Q: What does DFT-PBE give for Au4In3Sn in Pmm2 (under biaxial strain of -1.5% in the (010) plane)?
A: The mean atomic volume is 22.0 Å3/atom.

Q: What does DFT-PBEsol give for HfO2 in P42/nmc (at 9 GPa)?
A: The mean atomic volume is 10.5 Å3/atom.
In the lab, HfO2 (P21/c) at ambient pressure shows a volume of 11.53 Å³/atom (diffraction).

Q: What does DFT-PBEsol give for Mg2CdZnSe4 in C2/m?
A: The mean atomic volume is 20.4 Å3/atom.

Q: What does DFT-PBE give for LaCu2Si in R-3m?
A: The mean atomic volume is 19.0 Å3/atom.